Calculated properties

r2SCAN gives O3-NaRhO2 a calculated VBM–CBM gap of 1.69 eV. Measurements on it find a band gap of 1.8 eV (298 K, UV-vis diffuse reflectance). r2SCAN gives AgBe2Zn2P3 (silver beryllium zinc phosphide) (No. 166) a mass per unit volume of 4.46 g/cm^3, a decomposition energy ΔEd (compound minus competing phases) of 113 meV/atom, an energy of cohesion of 3.11 eV per atom and a Fermi-level density of states of 0.02 per eV per atom. r2SCAN gives LiLaCdSb2 (lithium lanthanum cadmium antimonide) (No. 156) a mass per unit volume of 5.77 g/cm^3, a decomposition energy ΔEd (compound minus competing phases) of 4 meV/atom and an energy of cohesion of 3.23 eV per atom. the Bethe-Salpeter equation (on r2SCAN's bands) gives RhNbO4 (I41md) (gap: G0W0) an Eb^BSE (lowest singlet exciton) of 0.251 eV, an energy spacing from the lowest singlet exciton (S1) to the first nondark one of 143 meV and an E(S1) − E(T1) of 192.8 meV. G₀W₀@r2SCAN (with r2SCAN's spin-orbit coupling added) gives NaBiF4 (I41/a) a calculated direct QP gap (G₀W₀+SOC) of 6.93 eV and a calculated energy difference between the lowest direct and fundamental quasiparticle gaps (G₀W₀ including spin–orbit coupling) of 0.14 eV. r2SCAN predicts that Ge(SH)2 (No. 4) has an E_form of -0.19 eV per atom. PBEsol, harmonic predicts that HfGe (Fm-3m) (element: Ge) has a lowest Γ-point optical phonon frequency (PBEsol, negative if imaginary) of 228 cm-1, a highest zone-centre vibrational frequency in PBEsol neglecting LO–TO splitting of 228 cm-1, a min ωph(q) over cell-doubling q (PBEsol, < 0 if imaginary) of 68 cm-1, a GGA-PBEsol frequency of the leading phonon instability (negative, 0 if absent) of 0 cm-1, a maximum phonon frequency (PBEsol) of 231 cm-1 and a PBEsol mean phonon frequency ⟨ω⟩ of 158 cm-1. r2SCAN+rVV10 gives KI3Cl2 (No. 13) a static εr of 14.9. Boltzmann equation in r2SCAN predicts that zircon-type ScVO4 (No. 141) has an average κL (r2SCAN, 300 K) of 3.92 W m-1 K-1. rev-vdW-DF2 gives GeIBr (No. 59) an E_form of -0.42 eV per atom. isotropic Eliashberg theory in PBEsol gives ScZrCd intermetallic (No. 107) an isotropic Eliashberg Tc of 0.0 K. r2SCAN predicts that Li3H2F (P-3m1) has a static εr of 11.0. an independent-particle absorption spectrum (r2SCAN, shifted to HSE06's gap) predicts that Ba2HfSbO6 (No. 160) has a Δn at 589 nm of 0.044, an index of refraction at 589 nm of 2.20 and a calculated blueshift of the optical absorption onset from the electronic band gap of 0.04 eV. the Wannier-Mott model (on r2SCAN's masses and permittivity) gives CuBr (Cmcm) a Wannier-Mott exciton radius of 9.1 Å and a Wannier-Mott exciton binding energy of 0.189 eV. PBEsol gives YSc2Rh intermetallic (No. 62) a total magnetic moment per atom of 0.00 Bohr magnetons per atom. r2SCAN+rVV10 gives Sc2Cu4As5 (scandium copper arsenide) (No. 139) a mass per unit volume of 6.68 g/cm^3, a decomposition energy ΔEd (compound minus competing phases) of 23 meV/atom, an energy of cohesion of 4.23 eV per atom and a Fermi-level density of states of 0.33 per eV per atom. HSE06 gives Cs2NaGaAs2 (Ibam) a calculated VBM–CBM gap of 1.78 eV. PBEsol gives TaRh intermetallic (No. 123) a total magnetic moment per atom of 0.00 Bohr magnetons per atom. r2SCAN+rVV10 predicts that NaBO2 (No. 4) has a cell volume per atom of 10.1 Å^3/atom. In experiments on NaBO2 (R-3c), the volume is 11.08 Å³/atom (diffraction). r2SCAN+rVV10 predicts that Cs2HF (No. 123) has a cell volume per atom of 24.6 Å^3/atom. HSE06 predicts that Sr2I3Br (No. 4) has a calculated VBM–CBM gap of 4.90 eV. r2SCAN+rVV10 predicts that BiTaO4 (bismuth tantalum oxide) (No. 15) has a mass per unit volume of 9.17 g/cm^3 and an energy of cohesion of 6.18 eV per atom. Experiment gives BiTaO4 (phase not stated) a density of 9.149 g/cm³ (from XRD lattice parameters). r2SCAN with spin-orbit coupling gives CuIn2S3I (Cm) a fraction of the CBM spin texture along a single axis (r2SCAN) of 63 %, a r²SCAN spin-splitting energy ΔE at the CBM of 3 meV, a spin splitting at the top of the valence band with the r2SCAN meta-GGA of 1 meV, a Rashba coupling strength αR at the bottom of the conduction band in r2SCAN of 0.26 eV Å and a valence-band-edge Rashba constant calculated with r²SCAN of 0.05 eV Å. r2SCAN gives NdScNi4 (F-43m) (remark: 4f moments left out) a total magnetic moment per atom of 0.00 Bohr magnetons per atom. r2SCAN predicts that TiCuGeAs (No. 129) has a total magnetic moment per atom of 0.00 Bohr magnetons per atom. r2SCAN gives Ac2MgZrO6 (actinium magnesium zirconium oxide) (No. 11) (remark: without LO-TO splitting) a highest optical phonon frequency at Γ of 730 cm-1. r2SCAN+rVV10 predicts that InTeCl (No. 58) has an electron density-of-states effective mass of 0.27 m_e, an effective electron mass mn* in the direction of lowest mass of 0.18 m_e, a heaviest principal electron mass of 0.39 m_e, an energy of the next band above the CBM at the same k-point, relative to the CBM of 0.52 eV, a density of states effective mass of holes mdh of 2.04 m_e and a mh* along the lightest direction of 0.70 m_e. Boltzmann equation in r2SCAN+rVV10 predicts that orthorhombic BaBr2 (Pnma) (temperature: 300) has a r²SCAN+rVV10 κl,avg at room temperature of 0.64 W m-1 K-1, a minimum principal component of κph(300 K) from the BTE at the r²SCAN level of 0.61 W m-1 K-1, a κph anisotropy ratio (max/min, 300 K, r2SCAN-BTE) of 1.09, a mean phonon Γ/ω at room temperature (r2SCAN BTE) of 4.5 % and a coherence fraction κC/(κP + κC) at room temperature from r2SCAN BTE calculations of 25 %. HSE06 gives GeNCl (No. 59) a calculated lowest direct bandgap of 3.12 eV. r2SCAN gives Pb2PoSe (R-3m) an electronic dielectric constant of 23.82, a frequency of the lowest Γ-point optical mode of -16 cm-1, a maximum zone-center phonon frequency with LO-TO splitting of 128 cm-1, a mean Born effective charge Z* of lead of 5.61 e and a highest principal index of refraction of 4.92. r2SCAN+rVV10 gives Tl2HgGeS4 (No. 121) a mass per unit volume of 6.84 g/cm^3, a decomposition energy ΔEd (compound minus competing phases) of 7 meV/atom and an energy of cohesion of 3.15 eV per atom. r2SCAN, by a search for non-collinear orders gives MnPdAs (manganese palladium arsenide) (No. 189) a total magnetic moment allowing for noncollinear order of 4.07 μB per formula unit.